Computed values

Compound, Space group, System, Theory, Remark, Result, experimental value
rhombohedral graphite (carbon), -, -2% strain applied along the [11-20] axis, rVV10, -, volume per atom 8.8 Å³ per atom, unstrained C (R-3m): volume 8.74 Å³/atom (diffraction)
trigonal GaAl₂P₂As, #156, +2% strain applied along the [11-20] axis, PBEsol, without LO-TO splitting, highest optical phonon frequency at Γ 430 cm^-1, -
orthorhombic RbO₂Cl, #63, +5.4% [001]/[100] shear strain, r2SCAN, -, average nearest-neighbour interatomic distance 1.911 Å; smallest first-neighbour distance of chlorine 1.573 Å; longest center-to-vertex distance in the Cl coordination polyhedron 1.573 Å, -
monoclinic TaVGe₂Si₂, #12, -, PBEsol, -, polycrystalline longitudinal sound velocity 6.438 km/s; polycrystalline transverse sound velocity 3.985 km/s; Debye temperature ΘD from the average sound velocity 538.6 K, -
tetragonal strontium calcium tungsten oxide SrCaW₂O₈, #82, -, LDA, doubtful, conduction-band effective mass 2.96 m_0, -
monoclinic ZnGePAs, #9, -, PBEsol, -, polycrystalline transverse sound velocity 3.069 km/s; Debye temperature ΘD from the average sound velocity 367.8 K, -
BeCu2PbSe4, I-42m, on the lattice of BeCu2GeSe4, PBEsol, -, calculated bandgap energy 0.00 eV, -
tetragonal Au-Cu-Sn compound AuCu₂Sn, #119, -, PBEsol, -, volume per atom 15.4 Å³ per atom, -
chalcopyrite copper gallium diselenide, -, -, r2SCAN0, -, calculated bandgap energy 2.25 eV, band gap 1.7 eV (chalcopyrite)
trigonal tantalum titanium tungsten carbide Ta₃TiW₂C₃, #156, -, PET-OMat-S (machine-learned potential), doubtful: the cell is unstable against strain in DFT, Voigt–Reuss–Hill shear modulus 117.9 GPa; aggregate Young's modulus Y (VRH) 303.4 GPa; single-crystal elastic constant C11 436.9 GPa; single-crystal elastic constant C12 125.0 GPa; single-crystal elastic constant C13 141.3 GPa; single-crystal elastic constant C33 445.1 GPa, -
LiAgCu, P3m1, -, PBEsol, -, bulk elastic modulus 79 GPa, -
tetragonal Mg-Zr-Rh compound MgZr₂Rh, #99, under 4.5 GPa pressure, MS0, -, calculated bandgap energy 0.00 eV, -
Cu10InSn, C2/m, -2.4% biaxial strain in the (010) plane, PBEsol, -, volume per atom 12.7 Å³ per atom, -
TiAl3-type TaPd₃, -, -, PBEsol+DMFT, -, maximum long-time d-shell magnetic moment in the paramagnetic phase 0.019 μ_B; max. d-shell μ_inst 0.771 μ_B; quasiparticle mass enhancement 1/Z 1.014, -
orthorhombic BaSr₃SbBr₅, #44, -1.6% (010) biaxial strain, PBEsol, -, lowest q = 0 optical phonon frequency ν_opt (minus sign if imaginary) 34.96 cm^-1, -
orthorhombic tin tungsten oxide SnWO₅, #38, -, HSE06, -, lowest q = 0 optical phonon frequency ν_opt (minus sign if imaginary) -262.7 cm^-1, -
Cu3InSnSe2, R-3m, -, PET-OMat-S (machine-learned potential), -, ΔHf -0.10 eV atom⁻¹, -
Sc4As3Te, Cmmm, -, vdW-DF-C09, -, DOS within ~0.2 eV of EF 0.287 states/eV per atom, -
CaF2-type chromium dioxide, -, -, PBE0, -, volume per atom 8.4 Å³ per atom, CrO2 (P42/mnm): volume 9.50 Å³/atom (diffraction)
orthorhombic Mg-Mn-Au-Sn compound MgMn₂Au₂Sn, #44, -, AM05, not the ground state, magnetic moment 1.34 μ_B/atom, -
trigonal NaGeO₆I, #149, -, LAK, -, volume per atom 12.3 Å³ per atom, -
orthorhombic tin lead germanide SnPbGe₄, #44, -, PBEsol, -, Debye temperature ΘD from the average sound velocity 221.6 K, -
rhombohedral yttrium chromite, #167, -, PBEsol, not the ground state, largest on-site spin moment 2.283 μ_B, "YCrO3 (Pnma): ordered moment 2.45 μB (for Cr, at 12 K, by neutron diffraction, on a powder)"
tetragonal Ti-Rh-Al compound TiRhAl₅, #123, -, SCAN, -, ΔHf -0.65 eV atom⁻¹, -